DFT results

[G₀W₀@r²SCAN (with r²SCAN's spin-orbit coupling added)] Nb₂TeSe₃I₄ in Pc: calculated minimum direct band gap (G0W0+SOC) = 1.55 eV, calculated minimum direct gap minus fundamental gap from G0W0 with spin-orbit coupling = 0.00 eV
[DFT (PBEsol)] RuPdSi₂ in Pmma: E_f = -0.49 eV per atom
[DFT (r2SCAN)] (110)-oriented Ca₁₇CuMo₅ReO₃₆ surface in P1 (remark: may be polar): E_surf = 0.96 J/m^2
[DFT (r2SCAN)] Zn4B6O12Se in I-43m: atomic volume = 9.8 A^3/atom; vs experiment: volume = 9.85 Å³/atom (100 K, diffraction)
[r²SCAN, for its lowest face] Y12Hf15N28 in R-3m: surface energy = 0.49 J/m^2, electron work function = 5.50 eV
[DFT (r2SCAN)] MnRhPdGa in P2₁/m: E_f = -0.65 eV per atom
[hybrid DFT (HSE06)] BSCl in Pnma: calculated lowest direct bandgap = 3.92 eV
[DFT (r2SCAN)] Mg₃Nb₂O₈ in P2₁/c: E_f = -2.89 eV per atom